Simulation summary

formula & symmetry & case & method & remark & highest phonon wavenumber at q = 0 (without LO–TO splitting) [1/cm] & experiment \\
\hline
Cu$_{2}$GaAlO$_{4}$ & No. 12 & - & DFT-PBE & without LO-TO splitting & 703 & - \\
VFe$_{2}$ & No. 164 & - & PET-OMat-S (machine-learned potential) & without LO-TO splitting & 272 & - \\
hexagonal CdSe & - & -1.5% uniaxial strain along [0001] & PBE+D3 & without LO-TO splitting & 189 & - \\
TiCoAgAl & P4mm & -3.6% biaxial strain in the (001) plane & EAM (force field) & doubtful: it relaxed to a cell whose proportions differ from the given one's by over 8%; without LO-TO splitting & 281 & - \\
HfTi$_{3}$ & No. 123 & - & DFT-PBE & without LO-TO splitting & 217 & - \\
AgAs & No. 194 & - & PET-OMAD-S (machine-learned potential) & without LO-TO splitting & 190 & - \\
Sn$_{2}$Pd$_{3}$Ge & No. 166 & - & SevenNet-0 (machine-learned potential) & without LO-TO splitting & 212 & - \\
GeS & - & isolated sheet, +1% biaxial strain in its plane & BLYP & without LO-TO splitting & 324 & - \\
SbVC$_{2}$ & - & isolated sheet, +2.4% biaxial strain in its plane & optB88-vdW & without LO-TO splitting & 708 & - \\
AlNbO4 & Imm2 & - & SevenNet-0 (machine-learned potential) & without LO-TO splitting & 930 & - \\
SnSi$_{9}$ & No. 82 & - & DFT-r2SCAN & without LO-TO splitting & 504 & - \\
rutile TiO2 & P42/mnm & -0.5% biaxial strain in the (001) plane & DFT-PBEsol & without LO-TO splitting & 805 & unstrained TiO2 (P42/mnm): highest zone-centre phonon 828 cm⁻¹ (300 K, polarised Raman) \\
ScB$_{3}$O$_{6}$ & No. 5 & - & MACE-MPA-0 (machine-learned potential) & without LO-TO splitting & 1413 & - \\
NaCuSe & No. 129 & +2.4% uniaxial strain along [110] & DFT-r2SCAN & without LO-TO splitting & 197 & - \\
RuAg & No. 123 & - & SevenNet-0 (machine-learned potential) & without LO-TO splitting & 217 & - \\
LaAuAl & No. 194 & - & DFT-PBE & without LO-TO splitting & 254 & - \\
MgZnSi & P-6m2 & - & PET-MAD-S 1.6 (machine-learned potential) & doubtful: it relaxed to a cell whose proportions differ from the given one's by over 8%; without LO-TO splitting & 356 & - \\
Sr$_{4}$RuIrO$_{8}$ & No. 12 & - & SevenNet-0 (machine-learned potential) & without LO-TO splitting & 583 & - \\
AlBN$_{2}$ & No. 156 & +0.75% shear strain between [1-100] and [11-20] & PET-MAD-S 1.6 (machine-learned potential) & without LO-TO splitting & 1046 & - \\
ZrSiO$_{4}$ & No. 216 & on the lattice of TiSiO4 & DFT-PBE & without LO-TO splitting & 1229 & unstrained ZrSiO4 (zircon, tetragonal, I41/amd): highest zone-centre phonon 1008 cm⁻¹ (Raman spectroscopy) \\
corundum-type Tl$_{2}$O$_{3}$ & - & - & SevenNet-0 (machine-learned potential) & without LO-TO splitting & 492 & - \\
ZrVHg & No. 107 & - & PET-OMat-S (machine-learned potential) & without LO-TO splitting & 227 & - \\
Co$_{3}$Ag & No. 47 & - & EAM (force field) & without LO-TO splitting & 277 & - \\
TiGe & No. 216 & - & DFT-PBE & without LO-TO splitting & 241 & - \\
Ga$_{2}$TeSe & No. 186 & - & rev-vdW-DF2 & without LO-TO splitting & 283 & - \\
PbSc2Te4 & R-3m & - & DFT (LDA) & without LO-TO splitting & 244 & - \\
GaAl3N4 & P-43m & - & DFT-PBEsol & without LO-TO splitting & 703 & - \\
Cs$_{2}$CuBiBr$_{6}$ & No. 123 & - & PET-MAD-S 1.6 (machine-learned potential) & without LO-TO splitting & 152 & - \\
PbO & - & isolated sheet, -0.5% biaxial strain in its plane & AM05 & without LO-TO splitting & 475 & - \\
W$_{3}$MoS$_{6}$Te$_{2}$ & No. 6 & - & PBE+D3(BJ) & without LO-TO splitting & 429 & - \\
Zn$_{2}$SnSiN$_{4}$ & No. 7 & - & MACE-MPA-0 (machine-learned potential) & without LO-TO splitting & 771 & - \\
RbMgHBr2 & Pmmm & - & DFT-PBEsol & without LO-TO splitting & 1266 & - \\